First-principles data

ordered GeZr0.5Ti0.5O3 [#99] | LAK (remark: doubtful: it includes the strain energy of another functional's geometry) | energy relative to the Pmm2 structure: -7.61 meV/atom
SiCO4 [Cmmm] | PBE+D3(BJ) | longest distance from O to its first shell of neighbours: 1.667 Å
V3WO8 [#12] | r2SCAN meta-GGA | density of states within about 0.4 eV of the Fermi level: 0.359 states/eV per atom | spin polarisation near the Fermi level: 97.85 % | largest spin moment on one atom: 1.293 μB
PbSb2O6-type CaSb2O6 | DFT (PBE) | hole mass (harmonic mean over directions): 3.296 m_e
WPtCu2O6 [#148] | DFT (PBEsol) | energy of formation: -1.08 eV/atom
WAu2S4 [#12] | rev-vdW-DF2 | volume: 23.8 Å³/atom
ordered W0.6Mo0.4Si2 [#12] | DFT (PBE) | volume: 13.6 Å³/atom
InB2Sb3 [Imm2] | PET-MAD-S 1.6 (machine-learned potential) | shear modulus (Hill average): 46.17 GPa | Young's modulus (Hill average): 114.6 GPa
TaZrHfO6 [#156], [11-20]–[0001] shear strain: +2.25% | DFT (PBE) | calculated band gap: 0.00 eV
GaAu2 [#194] | MACE-MPA-0 (machine-learned potential) | elastic constant C11: 105.1 GPa | elastic constant C12: 117.9 GPa | elastic constant C13: 93.95 GPa | elastic constant C33: 121.6 GPa | elastic constant C44: -1.58 GPa
ordered W0.25Mo0.75S2 [#44], -2.25% biaxial strain parallel to (010) | PBE+D3(BJ) | lattice constant a: 3.079 Å | lattice constant b: 24.35 Å | lattice constant c: 5.333 Å | density: 6.048 g/cm³ | mean distance to the nearest neighbour: 2.386 Å | shortest distance from W to its first shell of neighbours: 2.387 Å
ordered PbS0.125Se0.375Te0.5 [#12] | PET-MAD-S 1.6 (machine-learned potential) | volume: 32.0 Å³/atom
ordered LuGa0.5Al0.5O3 [#12] | PBE+D3(BJ) | volume: 11.1 Å³/atom
PtCuAl [Imm2] | DFT (PBEsol) | density of states within about 0.2 eV of the Fermi level: 0.298 states/eV per atom | mean Fermi velocity: 9.091 10⁵ m/s
wurtzite Si0.5Ge0.5 [#186], from an initial WZ structure | PET-MAD-S 1.6 (machine-learned potential) | elastic constant C44: 40.01 GPa | energy relative to the P63mc structure: 2.85 meV/atom
VSnSe4, sheet | revPBE | net moment: 0.14 μB/atom
elpasolite Cs2LiLaBr6 [Fm-3m] | DFT-LDA | volume: 32.7 Å³/atom
SbSI [Pnma], +2.25% uniaxial strain along [001], other dimensions held | PBE+D3(BJ) | calculated band gap: 1.54 eV; vs experiment: unstrained SbSI (paraelectric, Pnma): optical gap = 1.95 eV (300 K, optical absorption edge)
WMo [Cmme], +1.6% biaxial strain in the (001) plane | SevenNet-0 (machine-learned potential) (remark: without LO-TO splitting) | top optical phonon: 154 cm-1
hcp Zn [#194], +1% uniaxial strain parallel to [0001] | DFT (PBE) | density of states within about 0.2 eV of the Fermi level: 0.184 states/eV per atom | mean Fermi velocity: 14.59 10⁵ m/s
Bi2Mn2Ba [#139], +1.2% biaxial strain parallel to (100) | DFT (PBEsol) | volume: 27.7 Å³/atom
half-Heusler YPdBi [F-43m] | MACE-MPA-0 (machine-learned potential) | volume: 25.4 Å³/atom
Al2Ga3InN6 [#8], -0.75% biaxial strain parallel to (001) | HSE06@PBE | calculated smallest direct gap: 2.819 eV
S [P3121] | DFT (PBE) (remark: doubtful) | volume: 34.0 Å³/atom; vs experiment: S (Fddd): volume = 25.78 Å³/atom (diffraction)
ordered Sn0.0625Ge0.0625Si0.875 [#111] | DFT (PBEsol) | lattice constant a: 5.515 Å | lattice constant c: 11.02 Å | density: 2.895 g/cm³ | mean distance to the nearest neighbour: 2.375 Å | shortest distance from Ge to its first shell of neighbours: 2.385 Å | longest distance from Ge to its first shell of neighbours: 2.385 Å
GeCrTe3 [#148], +2% biaxial strain in (0001), no Poisson relaxation | DFT-LDA | net moment: 0.60 μB/atom; vs experiment: GeCrTe3 (R-3): net moment = 0.6 μB/atom (roughly, at 2 K, by SQUID magnetometry, on a single crystal)
ordered In0.5Al0.5N [#156], pressurized to 5 GPa | GW (G0W0@PBE) | calculated smallest direct gap: 2.027 eV; vs experiment: In0.5Al0.5N (alloy, wurtzite, P63mc): optical gap = 2.56 eV (film, sputtered on sapphire, degenerate n-type 10^20-10^21 cm-3, Burstein-Moss shifted)
NbInBa4O8 [#12] | MACE-MPA-0 (machine-learned potential) | lowest optical phonon at the zone centre (negative if imaginary): -153.4 cm⁻¹
GaAuPtLi [#216] | DFT (PBEsol) | energy of formation: -0.47 eV/atom
Li2MnN2 [P-3m1], +1.5% uniaxial strain along [1-100], other dimensions held | PET-OMat-S (machine-learned potential) | lowest optical phonon at the zone centre (negative if imaginary): 280.2 cm⁻¹
AlInZn3O6 [#160] | DFT (PBE) | volume: 11.9 Å³/atom
CdB4Ga [#47] | r2SCAN meta-GGA | energy of formation: 0.49 eV/atom